First-principles data

- wurtzite gallium phosphide: LDA volume per atom 19.9 Å³/atom; vs experiment: GaP (F-43m): volume = 20.24 Å³/atom (diffraction)
- TiSn2S3Se3 [P3m1]: PBE+D3(BJ) volume per atom 22.6 Å³/atom
- HfTi2V2N5 [R-3m]: GFN1-xTB (tight binding) (remark: doubtful: it relaxed to a cell whose proportions differ from the given one's by over 8%) volume per atom 8.6 Å³/atom
- In3GaN4 [P3m1]: PET-OMat-S (machine-learned potential) volume per atom 15.0 Å³/atom
- Sc4TiMn24 [I-43m]: PBE volume per atom 12.2 Å³/atom
- WTaAg2 [Imm2], at 3 GPa: PBEsol volume per atom 16.7 Å³/atom
- Li2TaNbO6 [Fm-3m], under an applied pressure of 7.5 GPa: PBEsol volume per atom 11.7 Å³/atom
- SnSiSe4 [Cmmm]: MACE-MPA-0 (machine-learned potential) volume per atom 25.0 Å³/atom